- CdZnSeTe (R3m): DFT (PBEsol) theoretical band gap 0.64 eV
- hafnium titanate (Pmn2$_1$): DFT (PBE) longest distance from O to its first shell of neighbours 2.092 Å
- SrCd$_2$Sb$_2$ (P$\bar{3}$m1): DFT (PBE) density 5.884 g/cm³, mean distance to the nearest neighbour 3.015 Å, lattice constant a 4.793 Å, lattice constant c 7.886 Å, mean distance from the Cd site to its 4 nearest neighbours 2.945 Å; vs experimental value: a = 4.709, c = 7.822 Å (diffraction)
- rutile WO2 (P42/mnm): DFT (PBEsol) density 10.86 g/cm³, mean distance to the nearest neighbour 1.969 Å, lattice constant a 4.967 Å, lattice constant c 2.676 Å, mean distance from the W site to its 6 nearest neighbours 2.018 Å; vs experimental value: WO2 (P21/c): density 11 g/cm³
- ZrTi$_3$O$_8$ (C222), +1.5% uniaxial strain along [001]: DFT (PBEsol) lattice constant a 5.369 Å, lattice constant b 9.833 Å, lattice constant c 5.495 Å, density 4.153 g/cm³, mean distance to the nearest neighbour 1.944 Å, shortest distance from Zr to its first shell of neighbours 2.047 Å
- TiMoN$_2$ (P$\bar{6}$m2), at 4 GPa: LDA+SOC (remark: doubtful: the average over energy may be far from the value at the Fermi level itself, and can even change the other way) density of states within about 0.2 eV of the Fermi level 0.578 states/eV per atom
- YZnPb (Imma): DFT (PBEsol) lowest optical phonon at the zone centre (negative if imaginary) -51.69 cm⁻¹
- Zr$_5$AlSiC$_3$ (R3m): DFT (PBEsol) density 5.782 g/cm³, mean distance to the nearest neighbour 2.408 Å, lattice constant a 3.303 Å, lattice constant c 49.90 Å, mean distance from the Zr site to its first shell of neighbours 2.300 Å
- NbMoV$_2$O$_8$ (Pmmm), -0.8% biaxial strain in the (001) plane: SevenNet-l3i5 (machine-learned potential) energy relative to the unstrained cell 1.692 meV/atom, mean in-plane stress, positive in tension -3.221 GPa
- rock-salt hafnium mononitride (Fm$\bar{3}$m): rSCAN density of states within about 0.2 eV of the Fermi level 0.293 states/eV per atom, mean Fermi velocity 11.22 10⁵ m/s
- WHfSe2Te2 (P-6m2), -1% uniaxial strain along [11-20]: PBE+D3(BJ) volume 22.8 Å³/atom
- CuMnO$_2$ (P$\bar{1}$): DFT (PBEsol) (remark: doubtful) hole mass (harmonic mean over directions) 2.398 m_e
- CrMnSb$_2$ (P$\bar{3}$m1): AM05 net moment 1.43 μB/atom
- stannous oxide (Pmn2$_1$): LDA (VWN) hole mass (harmonic mean over directions) 0.745 m_e
- scheelite-type calcium tungsten oxide, -3% biaxial strain in the (001) plane: DFT (PBE) mean electron mass 3.34 m_e
- MnCoB8 (P2/m): SevenNet-l3i5 (machine-learned potential) (remark: without LO-TO splitting) top optical phonon 874 cm-1
- CdZnCl$_4$, 2D slab: HSE06@PBE ionization energy 8.87 eV
- MnIrPt$_4$Al$_2$ (R$\bar{3}$m): DFT (PBEsol) density 15.46 g/cm³, mean distance to the nearest neighbour 2.548 Å, lattice constant a 4.287 Å, lattice constant c 21.90 Å, mean distance from the Ir site to its 14 nearest neighbours 2.843 Å
- Ca$_3$H$_2$I$_4$ (I4/mmm), at 6 GPa: DFT (PBEsol) volume 29.5 Å³/atom
- lithium antimonide (Fm$\bar{3}$m): DFT (PBE) (remark: without LO-TO splitting) top optical phonon 332 cm-1
- CsRbCl$_2$ (P4/mmm), +1% biaxial strain in the (001) plane: DFT (PBE) mean electron mass 0.37 m_e
- chalcopyrite copper aluminum telluride: PET-OMAD-S (machine-learned potential) volume 27.0 Å³/atom
- SnSi$_4$C$_5$ (P3m1): WC (remark: doubtful: it includes the strain energy of another functional's geometry) energy of formation 0.04 eV/atom
- CdHgSTe (P3m1), +0.8% biaxial strain in the (0001) plane: PET-OMat-S+D3(BJ) (machine-learned potential) lowest optical phonon at the zone centre (negative if imaginary) 14.76 cm⁻¹
- CsRbYTlCl$_6$ (F$\bar{4}$3m): rev-vdW-DF2 hole mass (harmonic mean over directions) 0.608 m_e
- CdZnO$_2$ (P3m1), -3% uniaxial strain along [0001]: DFT (PBEsol) lattice constant a 3.428 Å, lattice constant c 10.92 Å, density 6.271 g/cm³, mean distance to the nearest neighbour 2.035 Å, shortest distance from O to its first shell of neighbours 1.941 Å, longest distance from O to its first shell of neighbours 2.201 Å
- CrNbS4 (P-6m2), -1% biaxial strain in the (0001) plane: rVV10 (remark: doubtful) volume 18.0 Å³/atom
- SnSSe, sheet: HSE06@PBE (remark: doubtful) ionization energy 6.45 eV
- cadmium(II) oxide, 2D slab: HSE06 hybrid DFT (remark: doubtful: the step to a band edge, which was taken from another method's bands, may not hold here) theoretical band gap 1.09 eV
- LuYSc$_2$O$_6$ (Imm2): r2SCAN meta-GGA lowest optical phonon at the zone centre (negative if imaginary) -102.5 cm⁻¹, mean electronic relative permittivity 4.346, long-wavelength refractive index (mean over directions) 2.085
- AgCuGa (I4mm): PET-OMAD-S (machine-learned potential) (remark: without LO-TO splitting) top optical phonon 172 cm-1
- NbTiGeSi$_3$ (C2): DFT (PBE) theoretical band gap 0.00 eV